Simulation summary

## GaMg<sub>2</sub>Ge (space group R3m)
r2SCAN results
volume: 21.3 Å³/atom

## Zn<sub>3</sub>MoO<sub>6</sub> (space group R3)
OFR2 results
volume: 10.8 Å³/atom

## SrScPO (space group Pmc2<sub>1</sub>)
LAK results
volume: 24.3 Å³/atom

## YRuIrSi<sub>2</sub> (space group I-4m2)
AM05 results
volume: 16.1 Å³/atom

## ScZnNiIn (space group F-43m)
optPBE-vdW results
volume: 16.8 Å³/atom

## K<sub>3</sub>NaH<sub>2</sub>O<sub>2</sub>Cl<sub>2</sub> (space group Pm)
MACE-MPA-0 (machine-learned potential) results
volume: 20.8 Å³/atom

## CsMg<sub>4</sub>P<sub>2</sub>As (space group P4/mmm)
SevenNet-0+D3(BJ) (machine-learned potential) results
volume: 24.9 Å³/atom

## Zr<sub>3</sub>TeSe<sub>2</sub> (space group R32)
r2SCAN results
volume: 21.6 Å³/atom

## SnBr<sub>4</sub> (space group I-42m)
rev-vdW-DF2 results
volume: 35.9 Å³/atom
expt.: SnBr4 (P21/c): volume = 38.96 Å³/atom (diffraction)

## CsCl-type PdIn
PET-OMAD-S (machine-learned potential) results
volume: 17.1 Å³/atom

## Ba2InAl3 (space group Cm)
HSEsol results
volume: 27.5 Å³/atom

## Au<sub>3</sub>Ag (space group Pmm2), 1.5 GPa
r2SCAN+SOC results
volume: 17.2 Å³/atom